First-principles data

Task: estimate the r2SCAN result for rhombohedral LiGeF₃ (R3m).
Answer: unit-cell parameter a 5.615 Å, density ρ 3.469 g/cm^3 and average nearest-neighbor distance 1.909 Å

Q: What does r2SCAN give for α-vanadium pentoxide ((001)-plane biaxial strain: +1%, cell clamped out of plane)?
A: The E_strain is 2.765 meV/atom and the average of the two in-plane principal stresses (tension taken as positive) is 3.428 GPa.

Task: estimate the MACE-MPA-0 (machine-learned potential) result for hexagonal Cu₃C (P6₃22).
Answer: ΔH_f 0.53 eV/atom

Q: What does HSE06 give for cubic WMoNiAl (F-43m) (remark: without LO-TO splitting)?
A: The highest Γ-point phonon frequency is 315 cm-1.

Task: estimate the r2SCAN result for rhombohedral ordered MgS₀.₈Se₀.₂ (R3m).
Answer: lowest zone-center optical phonon frequency (negative if imaginary) 45.22 cm-1, average high-frequency dielectric constant 3.866, directionally averaged long-wavelength refractive index 1.966 and birefringence Δn (n_e − n_o) -0.003

Q: What does HSE06 give for rhombohedral Ta₂CoNi₃ (R-3m) (remark: without LO-TO splitting)?
A: The highest Γ-point phonon frequency is 410 cm-1.

Task: estimate the vdW-DF2 result for monoclinic In₂GaSe₃ (C2/m) (remark: doubtful: the gap is so narrow that the bands may be inverted).
Answer: electron band mass 0.10 m₀

Q: What does rMS-RPBEl give for orthorhombic In₄N₃As (Pmm2)?
A: The electronic density of states near the Fermi level (within about 0.2 eV) is 0.095 states/eV per atom.

Q: What does HSE06+D3(BJ) give for Ga7AlS8 (P3m1) (+1% uniaxial strain along [11-20])?
A: The volume is 21.0 Å3/atom.

Measurements on HfPdSn (F-43m) find a volume of 20.83 Å³/atom (diffraction).
Task: estimate the HSE06 result for half-Heusler HfPdSn (F-43m).
Answer: volume 20.9 Å3/atom

Q: What does r2SCAN give for YZrFeAl3 (R3m)?
A: The volume is 18.2 Å3/atom.

Task: estimate the r2SCAN result for rhombohedral RbBa₂TlI₆ (R3).
Answer: volume 54.0 Å3/atom